Within r²SCAN+rVV10, HfSSe [P21/m] is found to have a mean distance d_avg of the 6 nearest atoms from the Hf site of 2.605 Å.

Within PBEsol, ordered Cs0.5Rb0.5LiTe [P4mm] is found to have a mean long-wavelength refractive index of 2.174 and a double refraction (ne − no) of -0.102.

NbMoPd [P4/nmm] ((001) in-plane biaxial strain of +2%, no out-of-plane cell relaxation) was studied in LAK, where its electronic density of states near the Fermi level (within about 0.2 eV) equals 0.618 states/eV per atom.

Within LDA, CdPb5Se6 [C2/m] (remark: doubtful: it includes the strain energy of another functional's geometry) is found to have a formation energy from the elements of -0.55 eV atom⁻¹.

Within rSCAN, tetragonal yttrium dicarbide (+1% (001) biaxial strain) is found to have an average volume per atom of 14.1 A^3/atom. Measurements on unstrained YC2 (I4/mmm) find a volume of 13.95 Å³/atom (diffraction).

AlZr2Au3 [P4/mmm] was studied in PET-OMAD-S (machine-learned potential), where its formation energy from the elements equals -0.53 eV atom⁻¹.

La6BiSe12 [R-3] was studied in HSE06, where its electronic density of states near the Fermi level (within about 0.4 eV) equals 0.156 states/eV per atom.

CoPdPt2Ni4Ge2Si2 [I4mm] was studied in HSEsol, where its average volume per atom equals 12.2 A^3/atom.